rhombohedral Nb3W4 in No. 166
functional: PET-MAD-S 1.6 (machine-learned potential)
elastic constant C44: 74.59 GPa
Poisson's ratio (Hill average): 0.315
longitudinal speed of sound in a polycrystal: 4.444 km/s
transverse speed of sound in a polycrystal: 2.311 km/s
elastic Debye temperature: 300.6 K

tetragonal LiUN2(001) in No. 141, 11.0 Å thick film
functional: DFT (LDA)
density of states within about 0.2 eV of the Fermi level: 1.193 states/eV per atom
spin polarisation near the Fermi level: 90.93 %
largest spin moment on one atom: 0.860 μB

rhombohedral Fe2SnBiO6 in No. 146, Ir_Fe defect (3-fold site), sublattice concentration 1/8
functional: BEEF-vdW
remark: not the ground state
density of states within about 0.4 eV of the Fermi level: 0.374 states/eV per atom
spin polarisation near the Fermi level: -92.18 %
net spin moment of the cell: 31 μB
largest spin moment on one atom: 3.832 μB

tetragonal Pt3Cu4(001) in No. 139, 12.1 Å thick film
functional: HSEsol
work function: 5.82 eV

hexagonal IrCo5 in No. 189, Mn_Co defect (next to 9 Co and 3 Ir), sublattice concentration 1/30
functional: PET-OMat-S (machine-learned potential)
substitution energy: 0.08 eV

monoclinic W3VS7Se in No. 6, neutral Va_S defect (site 2 of 7), 24-atom host supercell, chemical potentials taken from the elemental phases
functional: MACE-MPA-0 (machine-learned potential)
remark: doubtful: it includes the strain energy of another functional's geometry
formation energy: 2.84 eV

tetragonal FeCoPt4Ni2(100) in No. 139, 9.5 Å thick film
functional: DFT-PBEsol
work function: 5.29 eV

monoclinic AgCoF4 in No. 10, Rh_Co defect, sublattice concentration 1/4
functional: DFT-PBEsol
net spin moment of the cell: 4.081 μB
largest spin moment on one atom: 2.897 μB

CsCl-type ScZn
functional: DFT-PBEsol
volume: 18.0 Å³/atom
experimental value: volume = 18.80 Å³/atom (diffraction)

tetragonal ZrIrPtZn(100) in No. 119, 8.2 Å thick film
functional: MGGAC
work function: 4.33 eV

MgZn4S4Te in R3m, (11-20) surface, 3.9 Å film
functional: HISS
ionization potential: 6.90 eV

orthorhombic Ba2Ti2PN3 in No. 74
functional: MACE-MPA-0 (machine-learned potential)
remark: doubtful: the cell and its end members may not have kept one structure
energy of mixing from BaTiN2 and BaTiP2 in the P4/nmm structure: 83.78 meV/atom

tetragonal BaFeRhP2(100) in No. 119, 3.8 Å thick film
functional: DFT-HSE06
remark: doubtful: it includes the strain energy of another functional's geometry
surface energy: 0.73 J/m2

orthorhombic Ra2AuO3(100) in No. 71, 7.7 Å thick film
functional: PET-MAD-S 1.6 (machine-learned potential)
surface energy: 0.78 J/m2

Hf2PdNi3Al2 in P-4m2
functional: DFT-PBEsol
density of states within about 0.4 eV of the Fermi level: 0.635 states/eV per atom

tetragonal La4Sn3PbO4 in No. 107
functional: TM
energy of mixing from LaSnO and LaPbO in the P4/nmm structure: 2.090 meV/atom

VNi3, (10-10)-oriented film, around 8 angstroms thick, outermost nickel swapped out for palladium
functional: DFT (LDA)
density of states within about 0.2 eV of the Fermi level: 0.783 states/eV per atom

triclinic C16N8H48BrCl3 in No. 1
functional: DFT-PBEsol
remark: doubtful: the cell isn't fully relaxed
transverse speed of sound in a polycrystal: 1.963 km/s
elastic Debye temperature: 316.9 K

hexagonal Ca3Cu3P2Sb in No. 189
functional: PET-OMAD-S (machine-learned potential)
volume: 18.2 Å³/atom

Fe6Co in I4/mmm, (110) surface, 5.9 Å film
functional: DFT-PBEsol
theoretical band gap: 0.00 eV

orthorhombic HfCu3 in No. 59
functional: DFT-HSE06
theoretical band gap: 0.00 eV

Ga3NP2 in Imm2, neutral Ga vacancy (next to 1 N), 30-atom cell, from the pure elements
functional: MACE-MPA-0+D3(BJ) (machine-learned potential)
formation energy: 2.94 eV

cubic WMnFe4 in No. 216, neutral v_Fe defect, 24-atom host supercell, chemical potentials taken from the elemental phases
functional: DFT-PBEsol
formation energy: 1.72 eV

CaPt3P in I4mm, neutral Ca interstitial, 25-atom cell, from the pure elements
functional: AM05
remark: doubtful: it includes the strain energy of another functional's geometry
formation energy: 2.18 eV

trigonal PtAgBi2 in No. 164
functional: DFT-PBEsol
elastic constant C13: 61.90 GPa
elastic constant C33: 138.1 GPa
elastic constant C44: 29.02 GPa
Poisson's ratio (Hill average): 0.372
longitudinal speed of sound in a polycrystal: 3.088 km/s
transverse speed of sound in a polycrystal: 1.392 km/s

Fe6InGaB in P-6
functional: HISS
magnetic moment: 1.77 μB/atom

monoclinic Ti2ZrMoSe8 in No. 12, nanosheet, 1 monolayer
functional: r2SCAN+rVV10
formation energy: -1.06 eV/atom

monoclinic NbPtAg3Pd in No. 6
functional: HSEsol
volume: 16.0 Å³/atom

TiRh2 in Pnma, (010) surface, 8.2 Å film
functional: DFT-r2SCAN
theoretical band gap: 0.00 eV

monoclinic Mo2SSeTe2 in No. 8
functional: DFT-r2SCAN
theoretical smallest direct gap: 1.254 eV

rhombohedral Sr4RuO6 in No. 167
functional: optB88-vdW
magnetic moment: 0.18 μB/atom

FeGa2Al6, (10-10)-oriented film, around 12 Å in thickness, indices relative to the ordered structure's axes
functional: PBEsol+DMFT
largest lasting moment of a d shell in the paramagnet: 0.465 μB
largest instantaneous moment of a d shell: 1.660 μB
mass enhancement of the quasiparticles: 1.477